Simulation summary

DFT (r2SCAN) predicts that a neutral Al interstitial in Al3PAs2 (I-4m2) (30-atom cell) has a max. displacement of host atoms of 0.160 Å.

DFT (PBE) gives intermetallic CoNiAl5 (Cm, No. 8) a theoretical bandgap of 0.00 eV.

As measured, SSeZr (P-3m1) has a band gap of 1.46 eV (single crystal, n-type, approximate). hybrid DFT (HSE06) gives an ultrathin sheet of SSeZr (P-3m1, No. 164) (layer count 3) a theoretical bandgap of 1.20 eV.

SevenNet-l3i5 (machine-learned potential) gives a P atom occupying a Si lattice site in ordered Sn0.125Ge0.75Si0.125 (P3m1, No. 156) (1 out of 4) a substitution energy E_sub of 0.06 eV.

DFT (PBEsol) predicts that the (010) surface plane of yttrium orthotantalate (P2_1/c, No. 14) (d_slab = 7.4 Å) has an electron affinity (EA) of 3.93 eV.

DFT (PBE) gives L12 Fe3Ni (Pm-3m, No. 221) an average volume per atom of 11.7 Å³ per atom.

DFT (PBEsol) gives an ultrathin sheet of GeSSeSn (remark: doubtful) a valence band maximum below the vacuum level of 4.46 eV.

DFT (r2SCAN) gives the indium gallium antimonide In2GaSb3 (P3m1, No. 156) a cell parameter a of 4.537 Å and a cell parameter along the c axis of 11.15 Å.

PET-OMat-S (machine-learned potential) gives ordered Sn0.75Si0.25C (P-43m, No. 215) a formation energy per atom of 0.56 eV/atom.

DFT (LDA) predicts that the (110) surface plane of ordered Sc0.6Ga0.4N (I4/mmm, No. 139) (d_slab = 6.6 Å) (remark: doubtful: it includes the strain energy of another functional's geometry) has a surface formation energy of 1.28 J/m2.

TPSS gives CN5Ti6 (P2/m, No. 10) a DOS near EF (about ±0.4 eV) of 0.390 states/eV per atom.

EAM (force field) predicts that intermetallic Ni3Al4 (C2/m, No. 12) has an average volume per atom of 13.9 Å³ per atom.

DFT (PBEsol) gives the (110) surface plane of ordered Sc0.5Al0.5N (P4/mmm, No. 123) (d_slab = 10.7 Å) an electron affinity (EA) of 2.46 eV.

rev-vdW-DF2 gives an ultrathin sheet of orthorhombic germanium(II) sulfide (Pnma, No. 62) (layer count 2) (remark: doubtful) a directionally averaged hole effective mass (harmonic mean) of 1.390 mₑ.

In experiments on C (Fd-3m), the volume is 5.67 Å³/atom (323 K, diffraction). rev-vdW-DF2 predicts that C (R-3m) has an average volume per atom of 9.0 Å³ per atom.

SevenNet-l3i5 (machine-learned potential) predicts that N substituting for C in rock-salt TaC (Fm-3m) (1 in 16) has a substitution energy E_sub of -0.78 eV.

DFT (PBEsol) gives intermetallic RuSn2 (I4/mcm, No. 140) a formation energy per atom of -0.19 eV/atom.

DFT (PBEsol) gives a neutral As vacancy in CdAs2O6 (P-31m) (27-atom cell, from the pure elements) an energy of formation of 12.06 eV.

Measurements on PbTe (Fm-3m) find an electron affinity of 4.7 eV. r2SCAN+rVV10 predicts that the (110) surface plane of altaite (lead monotelluride) (d_slab = 13.7 Å) has an electron affinity (EA) of 3.92 eV.

HSE06@PBE predicts that Cs2PbCdBr3Cl3 (Pmmm) has a theoretical bandgap of 1.79 eV.

GFN1-xTB (tight binding) predicts that B substituting for Si (site 6 of 9) in GeSi9 (Cm) (3.7% B) has a theoretical width of the largest electronic gap close to EF of 0.441 eV and a theoretical highest occupied to lowest unoccupied eigenvalue gap of 0.000 eV.

DFT (PBEsol) predicts that the neutral Si self-interstitial in barium platinum silicide BaPtSi3 (I4mm, No. 107) (25 atoms/cell) has a DOS near EF (about ±0.4 eV) of 0.315 states/eV per atom.

PET-OMAD-S (machine-learned potential) gives CN2Ta3 (Amm2, No. 38) a formation energy per atom of -0.98 eV/atom.

DFT (PBEsol) predicts that the (100) surface plane of ordered InAs0.6Sb0.4 (I-4m2, No. 119) (d_slab = 8.9 Å) has a valence band maximum below the vacuum level of 4.63 eV.